According to SevenNet-0 (machine-learned potential), Ru2Co2NiSi10 (R3m) (-1.5% uniaxial strain along [0001]) has a strain energy of 0.768 meV per atom and a uniaxial stress (+ tensile, − compressive) of -1.139 GPa.
When unstrained InGaZnO4 (R-3m) is measured, the electron mass is 0.2 m_e (Seebeck coefficient against carrier density). According to DFT (PBE), indium gallium zinc oxide (InGaZnO4) (R3m, no. 160) (+3% strain applied along the [0001] axis) has a CBM effective mass of 0.19 m_e.